| Crystal | Space group | observed | Functional | Remark | Result |
|---|---|---|---|---|---|
| SmBiW2O9 | Pnma | volume 14.09 Å³/atom (293 K, diffraction) | r²SCANh | - | volume 14.1 Å³/atom |
| L12 ScAl3 | Pm-3m | formation enthalpy -174 kJ/mol (L12 ordered cubic, 300 K) | HSE06+D3 | - | formation energy -0.52 eV/atom |
| anglesite (PbSO4) | - | - | HSE06+D3 | D3 may have made this false | volume 13.6 Å³/atom |
| ZrB12 | Fm-3m | volume 7.82 Å³/atom (293 K, diffraction) | BEEF-vdW | - | volume 7.8 Å³/atom |
| fcc Ir | Fm-3m | shear modulus 220.6 GPa, Young's modulus 517 GPa (polycrystal, annealed), Poisson's ratio 0.26, C11 580 GPa (fcc, 298 K), C12 249 GPa (fcc) | vdW-DF-cx | - | isotropic shear modulus 239 GPa; isotropic Young's modulus 593 GPa; isotropic Poisson's ratio 0.242; elastic constant C11 634 GPa; elastic constant C12 257 GPa; elastic constant C13 257 GPa |
| Y3Fe5O12 | Ia-3d | C44 76.6 GPa (298 K, ultrasonic velocities) | r²SCAN+U | - | elastic constant C33 269 GPa; elastic constant C44 75.6 GPa; elastic constant C66 75.6 GPa |
| Ba3ThSe7 | Imm2 | - | r²SCAN+D4 | - | formation energy -1.92 eV/atom |
| ZrSiS | P4/nmm | - | MS2 | - | isotropic shear modulus 98.1 GPa; isotropic Young's modulus 238 GPa; isotropic Poisson's ratio 0.212; elastic constant C11 272 GPa; elastic constant C12 74.2 GPa; elastic constant C13 81.2 GPa |
| MgFe2O4 | Imma | MgFe2O4 (P4122): volume 9.98 Å³/atom (diffraction) | revPBE+D3 | D3 may have made this false | volume 10.4 Å³/atom |
| FeSiO3 | Pbca | shear modulus 52 GPa (ferrosilite, 298 K, Voigt-Reuss-Hill average), Poisson's ratio 0.28 (295 K, Voigt-Reuss-Hill average of measured elastic constants) | hybrid DFT (HSE06) | - | isotropic shear modulus 50.5 GPa; isotropic Young's modulus 124 GPa; isotropic Poisson's ratio 0.226; elastic constant C11 131 GPa; elastic constant C12 44.7 GPa; elastic constant C13 24.9 GPa |
| MnNb2O6 | Pbcn | - | HSE06+D3 | D3 may have made this false | theoretical least direct gap 3.74 eV |
| chalcopyrite AgGaSe2 | - | a = 5.98, c = 10.88 Å (chalcopyrite, 298 K) | DFT (PBEsol) | - | lattice constant a 5.922 Å; lattice constant c 11.101 Å |
| GaSb-I | - | bulk modulus 56.14 GPa (298 K, isothermal) | PBE+D3 | - | bulk modulus 50 GPa |
| Zr2Co | I4/mcm | - | DFT (PBE) | - | spin moment of Zr 0.00 μB; spin moment of Co 0.00 μB |
| rhombohedral Bi2Te3 | R-3m | shear modulus 18 GPa (polycrystal, 300 K, resonant ultrasound), Young's modulus 32.4 GPa (single crystal, bulk, nanoindentation), C11 68.47 GPa (single crystal, 300 K), C12 21.8 GPa (280 K, ultrasound), C13 27.04 GPa (single crystal, 300 K) | vdW-DF2 | - | isotropic shear modulus 12.4 GPa; isotropic Young's modulus 31.1 GPa; isotropic Poisson's ratio 0.254; elastic constant C11 51.8 GPa; elastic constant C12 14.3 GPa; elastic constant C13 12.9 GPa |
| strontianite (SrCO3) | Pnma | bulk modulus 62 GPa (powder, high-pressure X-ray diffraction) | r²SCAN, Reuss's bound, as under hydrostatic pressure | - | bulk modulus 62 GPa |